First-principles data

[rVV10] C12H10Cl2CdN2O4 (P-1): calculated min. direct gap = 2.364 eV
[LAK] N (P6_3/mmc): calculated min. direct gap = 7.729 eV [lab value: N2 (Pa-3): optical gap = 8.5 eV (film, 6 K, VUV absorption)]
[DSH] La2Y2O4I3Br (I4mm), using the La2Bi2O4I3Br cell parameters: calculated min. direct gap = 5.528 eV
[r²SCAN] SnWO5 (C2), uniaxial strain ∥ [010]: +3%, transverse dimensions constant: calculated min. direct gap = 2.908 eV
[HSE] Ba3Sc2Cu2O5S2 (I4/mmm): calculated min. direct gap = 2.995 eV [lab value: band gap = 3.27 eV (powder, diffuse reflectance)]
[HSE] TiO2 (P6_3/mmc): calculated min. direct gap = 4.952 eV [lab value: TiO2 (anatase, I41/amd): smallest direct gap = 3.5 eV]
[HSE06+D3] C8H8OSe2 (P-1): calculated min. direct gap = 2.690 eV
[HSE] Sr2SiTeSe3 (P2_1/m): calculated min. direct gap = 2.481 eV
[HSE] HfZrPtTe6 (Cm): calculated min. direct gap = 0.476 eV
[GW (G0W0 from HSE06)] MgSnO2 (Imma): calculated min. direct gap = 3.487 eV
[r²SCAN] Ba3In2As2P2 (Cm): calculated min. direct gap = 0.598 eV
[HSE] chalcopyrite ZnSnAs2, +0.75% equibiaxial strain in (001): calculated min. direct gap = 0.617 eV, strain energy per atom = 0.766 meV atom⁻¹, avg. in-plane stress (+ = tension) = 0.681 GPa [lab value: unstrained ZnSnAs2 (chalcopyrite, I-42d): band gap = 0.73 eV (at Γ)]
[r²SCAN+D3(BJ)] C7H4Cl2O (P21), -1.5% biaxial strain in the (001) plane: calculated min. direct gap = 2.851 eV
[HSE] ThZrTiO6 (Cm): calculated min. direct gap = 5.123 eV, direction-averaged hole mass mh (harmonic mean) = 1.508 m₀
[SCAN+rVV10] LaAgW2O8 (I-4), ε_[110] = +1.5%, uniaxial: calculated min. direct gap = 3.358 eV
[GW (G0W0 from HSE06)] Pd2TeSeO6 (Cm), uniaxial strain ∥ [010]: +2%, transverse dimensions constant: calculated min. direct gap = 3.107 eV
[HSE] Mg2PbCl6 (P-31m), -1.5% equibiaxial strain in (0001): calculated min. direct gap = 5.267 eV, strain energy per atom = 2.318 meV atom⁻¹, avg. in-plane stress (+ = tension) = -0.949 GPa
[HSE] CdHg3MgTe5 (R3m): calculated min. direct gap = 0.495 eV
[GGA-PBEsol] In3AlP3As (Pm): calculated min. direct gap = 0.711 eV
[HSE] PbCdSe2 (P6_3mc), ε_[11-20] = -3%, uniaxial: calculated min. direct gap = 1.694 eV
[HSE06+D3] Bi3SbS2Te4 (R3m), -3.6% equibiaxial strain in (0001): calculated min. direct gap = 1.321 eV, strain energy per atom = 22.77 meV atom⁻¹, avg. in-plane stress (+ = tension) = -3.385 GPa
[TASK] Al5Sb3Te3 (Pmm2), +1% biaxial strain in the (001) plane: calculated min. direct gap = 1.965 eV
[HSE] ZnIn4P4Se (R3m): calculated min. direct gap = 1.405 eV
[r²SCAN] Na4Au2I5Cl (C2/m): calculated min. direct gap = 1.597 eV
[r²SCANh] In2AlP2As (P3m1): calculated min. direct gap = 1.575 eV
[HSE] Na2InGaSe4 (Amm2): calculated min. direct gap = 1.812 eV
[PBE0] LiAgIn2Sn2Se8 (Imm2): calculated min. direct gap = 1.723 eV
[DD-PBE0] C4H5NO4Se (P-1), ε_[010] = +2.4%, uniaxial: calculated min. direct gap = 5.613 eV
[r²SCAN+D3(BJ)] TeI4 (I41/amd), +2.4% biaxial strain in the (001) plane: calculated min. direct gap = 1.893 eV
[HSE] CdHg3Zn4Se8 (P3m1), -1.6% equibiaxial strain in (10-10): calculated min. direct gap = 0.703 eV, strain energy per atom = 3.779 meV atom⁻¹, avg. in-plane stress (+ = tension) = -1.446 GPa
[HSE] NaSr2Fe2N3 (C2/c), ε_[100] = -3%, uniaxial: calculated min. direct gap = 1.795 eV, maximum atom-resolved spin moment = 3.058 μB
[HSE] Y2SiCrO8 (I-4), P = 2 GPa: calculated min. direct gap = 2.105 eV, median of the energy distribution of optical transitions = 7.397 eV